[r²SCAN+rVV10] Cl2FP [Pnma, orthorhombic]: modulus of rigidity (G) = 4 GPa, tensile modulus = 10 GPa
[r²SCAN+U] FeLiMnO4 [Imma, orthorhombic]: modulus of rigidity (G) = 73 GPa, tensile modulus = 186 GPa
[r2SCAN] B2CoMn2 [Cmmm, orthorhombic]: modulus of rigidity (G) = 163 GPa, tensile modulus = 391 GPa
[r2SCAN] Al2MoZn [I4/mmm, tetragonal]: modulus of rigidity (G) = 114 GPa, tensile modulus = 274 GPa
[r2SCAN] AlKO3Rb2 [Cmme, orthorhombic]: modulus of rigidity (G) = 29 GPa, tensile modulus = 75 GPa
[r2SCAN] FeRhS4 [P2_1/c, monoclinic]: modulus of rigidity (G) = 90 GPa, tensile modulus = 222 GPa
[r2SCAN] Fe2Si3 [P-3m1, trigonal]: modulus of rigidity (G) = 118 GPa, tensile modulus = 302 GPa
[r2SCAN] Cu3Sn [P6_3/mmc, hexagonal]: modulus of rigidity (G) = 45 GPa, tensile modulus = 119 GPa; vs experimental value: Cu3Sn (Pmmn): shear modulus = 41.69 GPa (293 K, from Young's modulus and Poisson's ratio measured in compression); Cu3Sn (ε): Young's modulus = 133 GPa
[r2SCAN] LiPdH3 [Pm-3m]: modulus of rigidity (G) = 42 GPa, tensile modulus = 109 GPa
[r²SCAN+rVV10] MgHgSn2P4 [I-4]: modulus of rigidity (G) = 30 GPa, tensile modulus = 79 GPa
[r2SCAN] FePd4Pt5 [Cmmm, orthorhombic]: modulus of rigidity (G) = 74 GPa, tensile modulus = 200 GPa
[r2SCAN] Ta5Mo11 [P4/mmm]: modulus of rigidity (G) = 114 GPa, tensile modulus = 298 GPa
[r2SCAN] Au2Sc [I4/mmm, tetragonal]: modulus of rigidity (G) = 52 GPa, tensile modulus = 137 GPa
[r2SCAN] CuSb3Zr5 [P6_3/mcm, hexagonal]: modulus of rigidity (G) = 73 GPa, tensile modulus = 183 GPa
[r2SCAN] NaPSr [F-43m, cubic]: modulus of rigidity (G) = 20 GPa, tensile modulus = 51 GPa
[r2SCAN] AlHfN2 [P4/mmm, tetragonal]: modulus of rigidity (G) = 146 GPa, tensile modulus = 365 GPa
[r²SCAN+rVV10] Mg5Si2O8F2 [P21/c]: modulus of rigidity (G) = 79 GPa, tensile modulus = 197 GPa
[r2SCAN] LiMgPdSn-type AlCoFeV: modulus of rigidity (G) = 124 GPa, tensile modulus = 304 GPa
[r2SCAN] As2Mn2Ra [I4/mmm, tetragonal]: modulus of rigidity (G) = 31 GPa, tensile modulus = 77 GPa
[r2SCAN] C2DyFe [Amm2, orthorhombic]: modulus of rigidity (G) = 96 GPa, tensile modulus = 239 GPa
[r2SCAN] Ba3Mg2O14Si4Sr [Cm, monoclinic]: modulus of rigidity (G) = 45 GPa, tensile modulus = 115 GPa
[r²SCAN+rVV10] Cu2HgSe2SiTe2 [C2, monoclinic]: modulus of rigidity (G) = 24 GPa, tensile modulus = 64.4 GPa
[r²SCAN+U] As2FeO6 [P-31m, trigonal]: modulus of rigidity (G) = 76 GPa, tensile modulus = 196 GPa
[r2SCAN] B2CoMo2 [Immm, orthorhombic]: modulus of rigidity (G) = 211 GPa, tensile modulus = 521 GPa
[r2SCAN] Ag2HgS2SiTe2 [C2, monoclinic]: modulus of rigidity (G) = 14 GPa, tensile modulus = 38 GPa
[PBEsol] GeNdTi [P4/nmm, tetragonal]: modulus of rigidity (G) = 27 GPa, tensile modulus = 73 GPa
[r2SCAN] GdZnGe [P63/mmc]: modulus of rigidity (G) = 60 GPa, tensile modulus = 145 GPa
[r2SCAN] Mn3Ir5 [Cmmm]: modulus of rigidity (G) = 157 GPa, tensile modulus = 389 GPa
[r2SCAN] jadeite (AlNaO6Si2) [C2/c, monoclinic]: modulus of rigidity (G) = 88 GPa, tensile modulus = 219 GPa; vs experimental value: shear modulus = 84 GPa (clinopyroxene)
[r2SCAN] Ni3Y4Zn [Pmm2, orthorhombic]: modulus of rigidity (G) = 22 GPa, tensile modulus = 60 GPa
[r2SCAN] KGeH2 [P1]: modulus of rigidity (G) = 8 GPa, tensile modulus = 19 GPa
[r2SCAN] SiZr2 [I4/mcm, tetragonal]: modulus of rigidity (G) = 95.2 GPa, tensile modulus = 230 GPa